formula & space group & system & expt. & theory & remark & result \\
\hline
B3PAsSb & P3m1 & - & - & MACE-MPA-0 (machine-learned potential) & - & elastic modulus C$_{44}$ 56.47 GPa; Hill-averaged Poisson ratio 0.308; empirically estimated Vickers hardness 9.608 GPa; v$_L$ (polycrystal) 6.841 km s⁻¹; aggregate shear-wave velocity V$_S$ 3.600 km s⁻¹; Debye temperature (elastic) 489.7 K \\
Al$_2$Li$_2$SSe$_3$ & C2, #5 & - & - & r2SCAN50 & - & calculated energy band gap 6.39 eV \\
Al$_8$P$_5$Sb$_3$ & Pm, #6 & - & - & DFT (PBEsol) & - & CBM effective mass 0.30 mₑ \\
SnIn$_2$ZnSb$_4$ & I$\bar{4}$2m, #121 & - & - & DFT (PBEsol) & without LO-TO splitting & highest optical phonon frequency at Γ 189 1/cm \\
HfK$_2$Cl$_2$I$_4$ & C2/m, #12 & uniaxial [001] strain of -1.2% & - & evGW@r2SCAN & - & calculated E$_g$^dir 4.989 eV \\
GaInAlBAs$_4$ & Pm, #6 & - & - & hybrid DFT (HSE06) & - & distance from gallium to the closest atom in its first coordination shell 2.431 Å; longest Ga bond length in the first coordination shell 2.535 Å \\
Zr$_3$HfP$_2$ & I4mm, #107 & - & - & DFT (PBEsol) & without LO-TO splitting & highest optical phonon frequency at Γ 343 1/cm \\
KBrCl$_2$ & P6$_3$/mmc, #194 & - & - & r2SCAN+D3(BJ) & without LO-TO splitting & highest optical phonon frequency at Γ 305 1/cm \\
AgPt$_2$V & P4/mmm, #123 & - & - & optPBE-vdW & - & volume 15.6 Å3/atom \\
Ga$_3$MgBa & I$\bar{4}$m2, #119 & - & - & DFT (PBEsol) & - & softest optical mode frequency at q = 0 (negative if unstable) 79.55 1/cm \\
RbCdCl3 & P63/mmc & - & - & PET-MAD-S 1.6 (machine-learned potential) & without LO-TO splitting & highest optical phonon frequency at Γ 264 1/cm \\
ZrNb$_2$C$_3$ & Immm, #71 & - & - & DFT (LDA) & doubtful: it includes the strain energy of another functional's geometry & formation enthalpy -0.73 eV per atom \\
zinc-blende ZnS & - & uniaxial [110] strain of +1% & unstrained ZnS (sphalerite, F-43m): band gap 3.6 eV (at Γ) & GLLB-SC & - & calculated energy band gap 3.59 eV \\
beta-arsenic telluride & R$\bar{3}$m, #166 & biaxial ε$_∥$ = -1.6%, (0001) plane & unstrained As2Te3 (R-3m): highest zone-centre phonon 198.3 cm⁻¹ (powder, 295 K, Raman scattering) & DFT (LDA) & without LO-TO splitting & highest optical phonon frequency at Γ 206 1/cm \\
Al3NP2 & P3m1 & - & - & DFT (PBEsol) & - & K$_0$ 102 GPa \\
BaRu2Sn2 & I4/mmm & - & - & DFT (PBEsol) & - & volume 23.4 Å3/atom \\
CoAuK$_2$O$_4$ & Pm, #6 & - & - & LDA+U & - & magnetic moment per atom 0.00 μB/atom \\
hafnium diselenide (HfSe$_2$) & Pbca, #61 & - & - & hybrid DFT (HSE06) & - & volume 22.6 Å3/atom \\
MoWSe2Te2 & P3m1 & - & - & hybrid DFT (HSE06) & - & calculated energy band gap 1.00 eV \\
LaYCu2Al6 & Amm2 & - & - & DFT (PBEsol) & without LO-TO splitting & highest optical phonon frequency at Γ 368 1/cm \\
Ga$_4$Ni$_4$SiGe & C2/m, #12 & - & - & SOGGA & - & volume 13.2 Å3/atom \\
Zn$_5$S$_2$Se$_2$Te & I$\bar{4}$m2, #119 & - & - & DD-PBE0+SOC & - & calculated energy band gap 1.94 eV \\
Mg2CdZnTe4 & R3m & - & - & DFT (PBEsol) & without LO-TO splitting & highest optical phonon frequency at Γ 279 1/cm \\
HfZrMoIr & P4mm & - & - & vdW-DF2 & doubtful: it includes the strain energy of another functional's geometry & formation enthalpy -0.53 eV per atom \\
PdFeZr$_2$ & P4/mmm, #123 & - & - & vdW-DF-cx & - & calculated energy band gap 0.00 eV \\
Na2PbZnF6 & Fm-3m & - & - & optB88-vdW & - & formation enthalpy -2.50 eV per atom \\
InB$_3$N$_4$ & P$\bar{4}$3m, #215 & biaxial ε$_∥$ = +1%, (111) plane & - & GFN1-xTB (tight binding) & - & total energy per atom referenced to zero strain 2.407 meV per atom; mean in-plane stress σ$_∥$ (positive = tensile) 4.713 GPa \\
γ-silicon nitride & - & uniaxial [111] strain of +4.5% & - & DFT (PBEsol) & - & total energy per atom referenced to zero strain 35.93 meV per atom; applied uniaxial stress (σ > 0 for tension) 30.23 GPa \\
Ni$_3$CaB & P4mm, #99 & with the lattice vectors of CaPt$_3$B & - & LDA (VWN) & doubtful: a control may not isolate what it is meant to, or may not be quite as described & D(E) averaged from about 0.2 eV below to about 0.2 eV above E$_F$ 0.625 states/eV per atom \\
IrAsSe & P213 & - & - & DFT (PBEsol) & - & static dielectric constant 21.7 \\
LiCsTe & P4/nmm, #129 & - & - & DFT (r2SCAN) & - & volume 35.5 Å3/atom \\
MnNiLaGe$_2$ & F222, #22 & - & - & MACE-MPA-0 (machine-learned potential) & - & frequency of the highest optical mode at Γ in the computed cell 226.4 1/cm \\